First-principles data

Q: What does vdW-DF-cx give for cubic Laves phase Al2Gd?
A: The bulk modulus B0 is 80 GPa.
When it is measured, the bulk modulus is 75.3 GPa.